Task: estimate the r²SCAN+D3(BJ) result for Na3Li3H4At2 (C222).
Answer: ΔHf -0.69 eV/atom

In experiments on PtCu3 (Pm-3m), the formation enthalpy is -43.19 kJ/mol, or -0.1119 eV/atom (powder, direct synthesis calorimetry).
Task: estimate the N12 result for PtCu3 (C2/m).
Answer: ΔHf -0.12 eV/atom

Q: What does SCAN give for Mn2PtGe (P4/mmm) (remark: doubtful: it includes the strain energy of another functional's geometry)?
A: The ΔHf is -0.42 eV/atom.

Q: What does r2SCAN give for MoIr2Ga (P4/mmm)?
A: The ΔHf is -0.41 eV/atom.

Task: estimate the r2SCAN result for ordered RbAgSe0.5Te0.5 (P-6m2).
Answer: ΔHf -0.78 eV/atom

Q: What does LDA give for ordered BaLaAgSe0.5S2.5 (Cm) (remark: doubtful: it includes the strain energy of another functional's geometry)?
A: The ΔHf is -1.68 eV/atom.

Task: estimate the LDA result for GaAl3N3P (Cm) (remark: doubtful: it includes the strain energy of another functional's geometry).
Answer: ΔHf -0.97 eV/atom

Task: estimate the PET-OMAD-S (machine-learned potential) result for NaCu2PSe2S2 (Fmm2).
Answer: ΔHf -0.42 eV/atom